First-principles data

Q: What does r²SCAN+rVV10 give for Au5 Mn1 (#189) (applied [0001]–[1-100] shear of +2.25%)?
A: The total magnetic moment per atom is 0.7 μB/atom.

Task: estimate the PET-OMat-S (machine-learned potential) result for Ga2 S4 Sr1 (#97).
Answer: bulk elastic modulus 35 GPa

Q: What does r²SCAN give for Ca1 Cl6 Ge1 Na2 (#146)?
A: The calculated minimum direct band gap is 4.442 eV.

Q: What does MACE-MPA-0 (machine-learned potential) give for Ge8 Pb1 Sn3 (#156) (-2.25% (11-20) biaxial strain, out-of-plane dimension fixed)?
A: The wavenumber of the lowest-lying optical phonon at the Brillouin zone centre (negative if imaginary) is 27.99 1/cm.

Task: estimate the SCAN+rVV10 result for B19 TiPt.
Answer: average volume per atom 15 Å3/atom
As measured, TiPt (Pm-3m) has a volume of 16.26 Å³/atom (diffraction).

Q: What does PBEsol give for Ag4 Ca1 Zn1 (#216)?
A: The bulk elastic modulus is 79 GPa.

Task: estimate the PBEsol result for Ag3 Ir1 (#65).
Answer: total EPC strength λ 0.484 and conduction-electron mean free path at 300 K 9.690 nm

Task: estimate the r²SCAN result for As2 Cu2 Pb1 Sr1 (#164).
Answer: a-axis length 4.194 angstrom, c-axis length 8.611 angstrom, density 7.237 g cm⁻³ and mean nearest-neighbour distance 2.679 angstrom

Q: What does mBEEF give for Cu1 In1 La1 Pd1 (#160) (remark: doubtful: it includes the strain energy of another functional's geometry)?
A: The heat of formation is -0.6 eV atom⁻¹.

Q: What does PBEsol give for ordered Ta0.5Nb0.5Pt5 (#12)?
A: The DOS near E_F (about ±0.4 eV) is 0.749 states/eV per atom, the highest phonon frequency at q = 0 for the cell used in the calculation is 194.3 1/cm and the formation energy referenced to the Cmmm phases of NbPt5 and TaPt5 is 0.022 meV atom⁻¹.

Task: estimate the SevenNet-0 (machine-learned potential) result for CuTaN2 (R-3m).
Answer: heat of formation -0.3 eV atom⁻¹

Q: What does PBEsol give for Al2 In1 P3 (#182) (-3.6% (10-10) biaxial strain, out-of-plane dimension fixed) (remark: without LO-TO splitting)?
A: The maximum zone-center phonon frequency (no LO-TO splitting) is 397 1/cm.